crystal	symmetry	system	functional	remark	result	expt.
anatase-type zirconium(IV) oxide	No. 141	-	HSE06	-	calculated minimum vertical band gap 5.756 eV	ZrO2 (monoclinic, P21/c): smallest direct gap 5.3 eV (electron energy loss spectroscopy)
Ge2MnSe4	No. 166	1 GPa	rVV10	-	magnetic moment per atom 0.40 μ_B/atom	-
Rh2O3(II)-type gallium sesquioxide	-	-	PBEsol	-	lowest q = 0 optical phonon frequency ν_opt (minus sign if imaginary) 135.0 1/cm; average ε∞ 4.690; orientationally averaged refractive index in the long-wavelength limit 2.166	Ga2O3 (β, C2/m): electronic permittivity 3.53, refractive index 1.95 (at 589 nm)
lithium barium scandium antimonide (LiBaScSb2)	No. 119	-	HSE06	-	calculated bandgap 0.67 eV	-
MgCu4Zn2Ga	P4/mmm	-	MACE-MPA-0 (machine-learned potential)	-	lowest q = 0 optical phonon frequency ν_opt (minus sign if imaginary) 45.40 1/cm	-
Mg-Au-Al compound MgAuAl4	No. 12	-	WC	-	calculated bandgap 0.00 eV	-
Mg-Zr-Ta compound MgZr2Ta	No. 65	-	PET-MAD-S 1.6 (machine-learned potential)	-	heat of formation 0.07 eV per atom	-
PtGe2	Pnnm	-	HSE06	-	lowest q = 0 optical phonon frequency ν_opt (minus sign if imaginary) 74.97 1/cm	-
magnesium cadmium zinc selenide (MgCdZn2Se4)	No. 156	-	WC	doubtful: it includes the strain energy of another functional's geometry	heat of formation -0.76 eV per atom	-
Li2Pd3O4	Immm	-	PBEsol	-	cell volume per atom 10.9 Å³ per atom	-
Y-Pt-Al compound YPt2Al	No. 166	-	SCAN	-	heat of formation -1.38 eV per atom	-
VSn2S3Se3	R3	+2.4% biaxial strain in the (0001) plane	PBEsol+DMFT	-	maximum long-time d-shell magnetic moment in the paramagnetic phase 0.355 Bohr magnetons; instantaneous d-shell moment (maximum over sites) 1.837 Bohr magnetons; effective mass enhancement 1.234	-